In experiments on NaI (Fm-3m), the electronic permittivity is 2.93. We ran BLYP on NaI [Fm-3m] and found that its optical permittivity ε<sub>opt</sub> is 3.16.
When rhombohedral B<sub>4</sub>C is calculated with RPBE, the optical permittivity ε<sub>opt</sub> is 8.30.
We ran DFT-PBE on monoclinic Mo<sub>3</sub>Al<sub>2</sub>O<sub>12</sub> and found that its optical permittivity ε<sub>opt</sub> is 3.12.
As measured, KN3 (I4/mcm) has an electronic permittivity of 2.3. When tetragonal KN3 [I4/mcm] is calculated with r2SCANh, the optical permittivity ε<sub>opt</sub> is 2.44.
In experiments on AlN (P63mc), the electronic permittivity is 4.6. When AlN is calculated with DFT (r2SCAN), the optical permittivity ε<sub>opt</sub> is 4.18.
When V<sub>2</sub>CaO<sub>6</sub> [C2/m] is calculated with HSE06+D3, the optical permittivity ε<sub>opt</sub> is 3.59.
When francisite (BiCu<sub>3</sub>O<sub>8</sub>Se<sub>2</sub>Cl) is calculated with DFT-PBE, the optical permittivity ε<sub>opt</sub> is 6.54.
Experimentally, Ga2ZnO4 (Fd-3m) has an electronic permittivity of 3.78 (single crystal, infrared ellipsometry). We ran DFT-PBEsol on spinel Ga<sub>2</sub>ZnO<sub>4</sub> and found that its optical permittivity ε<sub>opt</sub> is 4.25.
When Cr2CdS4 (Fd-3m) is measured, the electronic permittivity is 7.6 (polycrystal, 295 K, far-infrared spectra). When spinel Cr<sub>2</sub>CdS<sub>4</sub> [Fd-3m] is calculated with DFT (LDA), the optical permittivity ε<sub>opt</sub> is 12.9.
In the lab, NaF (Fm-3m) shows an electronic permittivity of 1.7 (square of refractive index). We ran PBE+D3 on rock-salt NaF and found that its optical permittivity ε<sub>opt</sub> is 1.87.
In the lab, GaS (P63/mmc) shows an electronic permittivity of 6.7 (hexagonal, in the basal plane). We ran HSE06+D3 on beta-GaS [P6<sub>3</sub>/mmc] and found that its optical permittivity ε<sub>opt</sub> is 5.89.
Experimentally, CsBr (Pm-3m) has an electronic permittivity of 2.8. When CsCl-type CsBr is calculated with PBE+D3, the optical permittivity ε<sub>opt</sub> is 3.05.